First-principles data

CoNiSn₄ (R3̄m) by HSE12s => second-order elastic constant C33 121.8 GPa, second-order elastic constant C44 47.15 GPa, Poisson's ratio from the Hill-averaged bulk and shear moduli 0.336, polycrystalline P-wave velocity 4.213 km s⁻¹, transverse wave speed cT in a polycrystalline solid 2.094 km s⁻¹, Debye temperature (elastic) 261.0 K
V₃Mo (Immm) by DFT-PBEsol => theoretical VBM–CBM gap 0.0 eV
Li₂SnGeSe₃S (Cm), +1.6% equibiaxial strain in (100) by DFT-PBEsol => mean atomic volume 23 Å³ per atom
Ruddlesden-Popper Ba₂SnO₄, biaxially strained by +1.6% in the (001) plane, cell otherwise fixed by DFT-PBEsol => theoretical minimum direct energy gap 2.951 eV
Cs₂MgI₂Cl₂ (I4/mmm), under uniaxial strain of -2.25% in the [100] direction by SCAN+rVV10 => mean atomic volume 36 Å³ per atom
In₄PAs₂Sb (I4̄2m) by DFT-PBEsol => incompressibility 54 GPa
Fe₂Co₃Pd (P4mm) by DFT-r2SCAN => DOS near EF (about ±0.2 eV) 0.857 states/eV per atom, spin polarization around the Fermi energy -71.21 %, highest spin moment of any atom 3.171 Bohr magnetons
Cu₂CdSiSeTe₃ (Cm), under uniaxial strain of -1% in the [100] direction by r2SCAN+SOC => mean atomic volume 26 Å³ per atom
Sc₃Hf (Immm) by BEEF-vdW => mean atomic volume 23 Å³ per atom
YScIrZn (F4̄3m) by DFT-PBEsol => DOS near EF (about ±0.2 eV) 0.551 states/eV per atom, ⟨vF⟩ 5.388 10⁵ m/s, Voigt–Reuss–Hill shear modulus 33.62 GPa, isotropic Young's modulus in the Voigt–Reuss–Hill (VRH) scheme 91.84 GPa, second-order elastic constant C11 157.5 GPa, second-order elastic constant C12 92.50 GPa
Ta₅Co (P4/mmm) by r2SCAN+rVV10 => mean atomic volume 17 Å³ per atom
Mg₂ZnO₃ (I4/mmm), under uniaxial strain of +1.2% in the [110] direction by rigid-ion Morse (force field) => mean atomic volume 9 Å³ per atom
MgCdSeS (P1) by DFT-HSE06 (remark: without LO-TO splitting) => highest phonon wavenumber at q = 0 (without LO–TO splitting) 350 cm-1
LaNi (R3̄m) by DFT-HSE06 => theoretical VBM–CBM gap 0.0 eV; vs measured: LaNi (Cmcm): band gap 0 eV (a metal, no gap)
CsCl-type FeSi, +2% equibiaxial strain in (111) by LAK (remark: doubtful) => ⟨vF⟩ 1.913 10⁵ m/s
ZrTiTe₄ (C2/m), under uniaxial strain of -1.2% in the [100] direction by mBEEF => theoretical VBM–CBM gap 0.0 eV
PtCoZnGa (F-43m) by DFT-PBEsol (remark: not the ground state) => highest spin moment of any atom 0.489 Bohr magnetons
Zr₂SSeTe₂ (P3m1), -3% equibiaxial strain in (0001) by r2SCAN+rVV10 => theoretical VBM–CBM gap 0.0 eV
RbMgSbBr₆ (P312) by r2SCAN+D3(BJ)-ATM (remark: without LO-TO splitting) => highest phonon wavenumber at q = 0 (without LO–TO splitting) 247 cm-1
CaSnSSe (Pmm2) by DFT-r2SCAN (remark: doubtful: the gap is so narrow that the bands may be inverted) => hole effective mass (harmonic mean over directions) 0.060 m0
Mg₂CoAg (P4/mmm) by DFT-PBEsol => second-order elastic constant C13 78.29 GPa, second-order elastic constant C33 88.77 GPa, second-order elastic constant C44 66.46 GPa, Poisson's ratio from the Hill-averaged bulk and shear moduli 0.311, polycrystalline P-wave velocity 4.832 km s⁻¹, transverse wave speed cT in a polycrystalline solid 2.532 km s⁻¹
Cd₃Zn₂STe₄ (R3m) by DFT-r2SCAN => hole effective mass (harmonic mean over directions) 0.278 m0
Ruddlesden-Popper Sr2TiO4 (I4/mmm), +1.5% biaxial strain in the (110) plane by rigid-ion Morse (force field) (remark: without LO-TO splitting) => highest phonon wavenumber at q = 0 (without LO–TO splitting) 693 cm-1; vs measured: unstrained Sr2TiO4 (I4/mmm): highest zone-centre phonon 578 cm⁻¹ (powder, Raman)
ScIn₃O₆ (R3), with the lattice vectors of YIn₃O₆ by DFT-PBEsol => theoretical minimum direct energy gap 1.933 eV